formula, symmetry, system, experimental value, functional, remark, result
tetragonal triuranium silicide, -, "biaxial ε∥ = +1.2%, (100) plane", unstrained U3Si (I4/mcm): volume = 19.77 Å³/atom (diffraction), PET-MAD-S 1.6 (machine-learned potential), -, volume per atom 19.0 A^3/atom
HfPdMn, I4mm, -, -, DFT-r2SCAN, -, ΔEf -0.45 eV atom⁻¹
Pd1 Si1 Zr1, #62, "biaxial ε∥ = +4.5%, (001) plane", -, DFT-HSE06, -, calculated energy gap 0.00 eV
Cr2 Mn1 O8 Zr1, #8, fixed TiCr2MnO8 cell, -, DFT-r2SCAN, -, average nearest-neighbour interatomic distance 1.802 angstrom; mean distance d_avg of the 6 nearest atoms from the Zr site 2.026 angstrom
LuCu7O12, Im-3, -, -, SG4, -, volume per atom 9.4 A^3/atom
Pb3 S1 Se1 Te1, #12, "biaxial ε∥ = +2.4%, (100) plane", -, DFT (LDA), doubtful: the gap is so narrow that the bands may be inverted, direction-averaged hole mass mh (harmonic mean) 0.139 mₑ
Ni7 O12 Sb1, #8, -, -, PBE+U, -, a-axis length 10.32 angstrom; unit cell dimension b 7.287 angstrom; cell parameter along the c axis 7.363 angstrom; conventional-cell β 134.0 °
Cd2AsN3, Cmc21, -, -, DFT-HSE06, -, D_calc 6.732 g/cm³; average nearest-neighbour interatomic distance 1.934 angstrom; a-axis length 10.38 angstrom; unit cell dimension b 6.079 angstrom; cell parameter along the c axis 5.345 angstrom; mean distance d_avg of the 4 nearest atoms from the Cd site 2.269 angstrom
B2 Ga2 Ru3, #65, "ε_[001] = +3.6%, uniaxial", -, r2SCAN+SOC, -, density of states within about 0.2 eV of the Fermi energy 0.510 states/eV per atom
Fe1 Nb1 Ru2, #123, -, -, DFT-PBEsol, -, density of states within about 0.2 eV of the Fermi energy 0.805 states/eV per atom; avg. Fermi velocity vF 3.048 10⁵ m/s; spin polarization near the Fermi level -46.17 %; Voigt–Reuss–Hill shear modulus 94.90 GPa; VRH Young's modulus 252.0 GPa; stiffness matrix element C11 354.4 GPa
Ge2 S6 Se4 Sn3, #156, -, -, PET-OMat-S+D3(BJ) (machine-learned potential), without LO-TO splitting, top zone-centre optical mode 354 1/cm
Ga1 Se2 Y3, #71, -, -, DFT-r2SCAN, -, density of states within about 0.2 eV of the Fermi energy 0.204 states/eV per atom